{"formula": "RuPtCuAl", "sg": "F-43m", "xc": "N12", "volume [Å3/atom]": 13}
{"formula": "YGaAl2N4", "sg": "P-42m", "xc": "r2SCAN meta-GGA", "volume [Å3/atom]": 12}
{"formula": "La2YLuO6", "sg": "P-6m2", "xc": "HSE06 hybrid DFT", "volume [Å3/atom]": 20}
{"formula": "LaIrSb", "sg": "P63/mmc", "xc": "r2SCAN meta-GGA", "volume [Å3/atom]": 25}
{"formula": "Co4Zn", "sg": "I4/m", "xc": "PET-OMat-S (machine-learned potential)", "volume [Å3/atom]": 11}
{"formula": "rhombohedral Ga1 H2 N1", "sg": "R3m, no. 160", "xc": "PET-MAD-S 1.6+D3(BJ) (machine-learned potential)", "volume [Å3/atom]": 10}
{"formula": "trigonal Al1 Mo2 N4 Zr1", "sg": "P3m1, no. 156", "xc": "PET-OMAD-S (machine-learned potential)", "volume [Å3/atom]": 12}
{"formula": "rhombohedral H2 Hf1 S1", "sg": "R3m, no. 160", "xc": "mBEEF", "volume [Å3/atom]": 11}
{"formula": "tetragonal ordered GaAs0.8Sb0.2", "sg": "I-4m2, no. 119", "xc": "GFN1-xTB (tight binding)", "volume [Å3/atom]": 25}
{"formula": "hexagonal Pt", "sg": "P63/mmc, no. 194", "xc": "PET-OMAD-S (machine-learned potential)", "volume [Å3/atom]": 15, "expt.": "Pt (Fm-3m): volume 15.08 Å³/atom (diffraction)"}
{"formula": "hexagonal Ge1 Pd1 Ti1", "sg": "P-62m, no. 189", "case": "+0.5% uniaxial strain along [11-20]", "xc": "r2SCAN meta-GGA", "volume [Å3/atom]": 16, "expt.": "unstrained Ge1 Pd1 Ti1 (P-62m): volume 15.52 Å³/atom (293 K, diffraction)"}
{"formula": "monoclinic C3 I1 N1", "sg": "P21/m, no. 11", "case": "at 1.5 GPa", "xc": "rVV10", "volume [Å3/atom]": 19}
{"formula": "beta-cristobalite SiO2", "sg": "I-42d", "case": "+0.8% biaxial strain in the (001) plane", "xc": "MS2", "volume [Å3/atom]": 16, "expt.": "unstrained SiO2 (P3121): volume 12.56 Å³/atom (diffraction)"}
{"formula": "monoclinic Ag2 Ba1 S2 Si1 Te2", "sg": "C2, no. 5", "case": "+2.4% biaxial strain in the (001) plane", "xc": "DFT (PBEsol)", "volume [Å3/atom]": 27}
{"formula": "orthorhombic Cu2 Ge1 Te3", "sg": "Imm2, no. 44", "case": "-2.25% uniaxial strain along [001]", "xc": "HISS", "volume [Å3/atom]": 27}
{"formula": "tetragonal Cu2 In1 Ni2 Sn1", "sg": "I4mm, no. 107", "xc": "r2SCAN meta-GGA", "volume [Å3/atom]": 15}